Simulation summary

Q: What does SCAN+rVV10 give for NbS4Ta (R3m)?
A: The density of states within about 0.2 eV of the Fermi level is 0.601 states/eV per atom.

Task: estimate the DFT-r2SCAN result for Ti6Sn2As (P-62m).
Answer: density of states within about 0.2 eV of the Fermi level 0.607 states/eV per atom

Q: What does DFT (LDA) give for CoMoTiW (Imm2) (under uniaxial strain of +1% in the [010] direction)?
A: The density of states within about 0.2 eV of the Fermi level is 1.214 states/eV per atom, the mean Fermi velocity is 2.829 10⁵ m/s, the spin polarisation near the Fermi level is 0.37 % and the largest spin moment on one atom is 0.293 μB.

Q: What does DFT-HSE06 give for Nb2Pd3Pt3 (Pmmm)?
A: The density of states within about 0.2 eV of the Fermi level is 0.312 states/eV per atom.

Task: estimate the DFT-PBEsol result for Mn3Ti5 (P4/mmm).
Answer: density of states within about 0.2 eV of the Fermi level 1.325 states/eV per atom

Q: What does DFT-PBEsol give for Au5Bi2In2 (P-3m1) (with the lattice vectors of Au5In2Sb2) (remark: doubtful)?
A: The density of states within about 0.2 eV of the Fermi level is 0.378 states/eV per atom.

Q: What does optB88-vdW give for BiTi (Pm-3m)?
A: The density of states within about 0.2 eV of the Fermi level is 1.435 states/eV per atom and the mean Fermi velocity is 3.110 10⁵ m/s.

Q: What does DFT-r2SCAN give for Ru2Ta (P6422)?
A: The density of states within about 0.2 eV of the Fermi level is 1.162 states/eV per atom.

Task: estimate the DFT (LDA) result for GaIn3Te4 (Pmmm) (under uniaxial strain of -2.4% in the [010] direction).
Answer: density of states within about 0.2 eV of the Fermi level 0.436 states/eV per atom

Task: estimate the DFT-HSE06 result for Zr3TiC2Sn2 (P3m1).
Answer: density of states within about 0.2 eV of the Fermi level 0.323 states/eV per atom, shear modulus (Hill average) 89.44 GPa, Young's modulus (Hill average) 221.6 GPa, elastic constant C11 244.6 GPa, elastic constant C12 72.22 GPa and elastic constant C13 96.54 GPa

Task: estimate the DFT-r2SCAN result for Co5Mo (Cmmm) (with the lattice vectors of FeCo5).
Answer: density of states within about 0.2 eV of the Fermi level 0.899 states/eV per atom, spin polarisation near the Fermi level -34.52 %, shear modulus (Hill average) 119.3 GPa, Young's modulus (Hill average) 309.0 GPa, largest spin moment on one atom 1.702 μB and Poisson's ratio (Hill average) 0.295

Task: estimate the DFT-PBEsol result for face-centered cubic Ni.
Answer: density of states within about 0.2 eV of the Fermi level 1.684 states/eV per atom, mean Fermi velocity 2.801 10⁵ m/s, spin polarisation near the Fermi level -80.01 %, largest spin moment on one atom 0.604 μB, magnetocrystalline anisotropy (positive for an easy axis) 0.000 meV/atom and magnetocrystalline anisotropy per volume (positive for an easy axis) 0.000 MJ/m³
Measurements on it find an ordered moment of 0.62 μB (for Ni, neutron scattering) and a magnetic anisotropy constant of -0.0056 MJ/m³ (fcc).

Task: estimate the BLYP result for AgCdY2 (P4/mmm) (+3.6% biaxial strain parallel to (001)).
Answer: density of states within about 0.2 eV of the Fermi level 1.013 states/eV per atom, mean Fermi velocity 2.885 10⁵ m/s and mean in-plane stress, positive in tension 2.343 GPa

Q: What does DFT-PBEsol give for As2SnSr2 (Immm)?
A: The density of states within about 0.2 eV of the Fermi level is 0.402 states/eV per atom.

Task: estimate the SG4 result for Ba2C2Cl (C2/c).
Answer: density of states within about 0.2 eV of the Fermi level 0.388 states/eV per atom

Task: estimate the DFT-PBEsol result for CGe8Sn (R3m) (remark: doubtful: the k-mesh, or the interpolation on it, may be too coarse).
Answer: density of states within about 0.2 eV of the Fermi level 0.105 states/eV per atom